Computed values

Sr2ZnAl (R3m, No. 160)
functional: GGA-PBEsol
formation enthalpy: -0.16 eV per atom

W8Al3C (P422, No. 89)
functional: MACE-MPA-0 (machine-learned potential)
remark: doubtful: the cell and its end members may not have kept one structure
W2Al–W2C mixing energy (I4/mcm endmembers as reference): 72.64 meV/atom

Sr2Sb2O7 weberite, -2.4% biaxial strain in (001), no Poisson relaxation
functional: GGA-PBEsol
static dielectric constant: 13.5

rocksalt HfN, uniaxial [111] strain of +1.2%
functional: HISS+SOC
theoretical Eg: 0.00 eV
experimental value: unstrained HfN (Fm-3m): band gap = 0 eV (a metal, no gap)

ZnYScSSe3 (P1, No. 1), cell parameters taken from ZnScInSSe3
functional: GGA-PBEsol
lowest zone-center optical phonon frequency (negative if imaginary): 59.38 cm-1
average high-frequency dielectric constant: 6.605
zero-frequency electronic refractive index (directional average): 2.570

CoAuSn4 (P4/mmm)
functional: HSE
remark: without LO-TO splitting
highest optical phonon frequency at Γ: 178 cm-1

RuRhPt2 (P4/mmm)
functional: GGA-PBEsol
near-Fermi-level density of states (DOS, window half-width ≈ 0.2 eV): 1.516 states/eV per atom
⟨vF⟩: 3.525 10⁵ m/s
modulus of rigidity (Hill average): 146.0 GPa
E_Hill: 378.0 GPa
second-order elastic constant C11: 461.9 GPa
second-order elastic constant C12: 220.4 GPa

ScInGa2N4 (P3m1, No. 156), P = 3 GPa
functional: GGA-PBEsol
volume: 12.9 Å^3/atom

Rb3AuI2 (I4/mmm, No. 139)
functional: GGA-PBEsol
remark: without LO-TO splitting
highest optical phonon frequency at Γ: 84 cm-1

In3Al2AsSb4 (R3m, No. 160), P = 2 GPa
functional: optPBE-vdW
volume: 31.5 Å^3/atom

ScGaN2 (R-3m, No. 166), P = 2.5 GPa
functional: M05-2X
theoretical smallest valence-to-conduction band gap at the same k-point: 7.369 eV

VGaCo2 (P4/mmm, No. 123)
functional: r2SCAN-L
formation enthalpy: -0.23 eV per atom
experimental value: VGaCo2 (Fm-3m): formation enthalpy = -113.6 kJ/mol (powder, 298 K, high-temperature direct synthesis calorimetry)

SrCaRu2Si2 (P4mm, No. 99)
functional: r²SCAN
volume: 21.5 Å^3/atom

PtNi2Ga3 (P4/mmm, No. 123)
functional: BEEF-vdW
remark: without LO-TO splitting
highest optical phonon frequency at Γ: 204 cm-1

LiMgZrAu (F-43m)
functional: RPA@r2SCAN
formation enthalpy: -0.37 eV per atom

ZnPt2In (Pmm2)
functional: HSE12
near-Fermi-level density of states (DOS, window half-width ≈ 0.2 eV): 0.209 states/eV per atom
⟨vF⟩: 13.64 10⁵ m/s

A15 V3Pt (Pm-3n), +0.75% uniaxial strain along [110]
functional: MEAM (force field)
remark: without LO-TO splitting
highest optical phonon frequency at Γ: 268 cm-1

2H-VTe2 (P6_3/mmc, No. 194)
functional: PBEsol+DMFT
largest persistent d-electron local moment in the paramagnet: 0.796 μB
largest equal-time local magnetic moment of any d shell: 2.012 μB
mass enhancement factor: 1.818

Li3PO4 (P-43m, No. 215)
functional: r²SCAN
volume: 15.2 Å^3/atom
experimental value: Li3PO4 (Pnma): volume = 9.85 Å³/atom (diffraction)

CaRuNiSi2 (I-4m2, No. 119), cell parameters taken from CaRuPtSi2
functional: GGA-PBEsol
phonon contribution to the basal-plane electrical resistivity at 300 K: 17.47 micro-ohm cm
c-axis resistivity due to electron-phonon scattering at 300 K: 15.51 micro-ohm cm
EPC constant λ: 0.248
electron mean free path at 300 K: 9.243 nm

Sc2CH2 (P-3m1, No. 164), biaxially strained by +1% in the (0001) plane
functional: AM05
theoretical Eg: 0.00 eV

NaLiCdO2 (P3m1, No. 156)
functional: MACE-MPA-0 (machine-learned potential)
volume: 12.9 Å^3/atom

W2SiGe3 (C2, No. 5), cell parameters taken from Ti2SiGe3
functional: HSE
theoretical Eg: 0.00 eV

Ru2Cu2Zn3Cd (Fmmm, No. 69), +2% biaxial strain in (001), no Poisson relaxation
functional: r²SCAN
lowest zone-center optical phonon frequency (negative if imaginary): 54.88 cm-1

YInN2 (I4_1/amd, No. 141)
functional: GGA-PBEsol
lowest zone-center optical phonon frequency (negative if imaginary): 119.2 cm-1
average high-frequency dielectric constant: 9.379
κl,avg (300 K): 8.967 W m⁻¹ K⁻¹
basal-plane (⊥ c) lattice thermal conductivity at T = 300 K: 8.777 W m⁻¹ K⁻¹
c-axis component of the lattice thermal conductivity tensor at 300 K: 9.348 W m⁻¹ K⁻¹
average κL at 300 K (isotopically pure): 8.971 W m⁻¹ K⁻¹

Ag2CoSn (P63/mmc), on the lattice of Mg2CoSn
functional: HSE
remark: doubtful: the run may have ended in a false, metastable or unconverged electronic or spin state
magnetic moment: 0.46 μ_B/atom

NiAs-type MgO (P63/mmc)
functional: AM05
volume: 9.9 Å^3/atom
experimental value: MgO (Fm-3m): volume = 9.34 Å³/atom (diffraction)

SrHgIn2Ge (I4mm), -1.6% biaxial strain in the (110) plane
functional: HSE
theoretical Eg: 0.00 eV

Zr2FePd (P4/mmm, No. 123)
functional: HSEsol
magnetic moment: 0.36 μ_B/atom

GaAlB2N4 (Pm, No. 6), biaxially strained by +1.5% in the (010) plane
functional: r²SCAN
volume: 8.4 Å^3/atom

Cr7Ir (I4/mmm, No. 139)
functional: PET-OMat-S (machine-learned potential)
remark: without LO-TO splitting
highest optical phonon frequency at Γ: 311 cm-1

Pt3In4 (R-3m, No. 166)
functional: LDA
remark: doubtful: it includes the strain energy of another functional's geometry
formation enthalpy: -0.44 eV per atom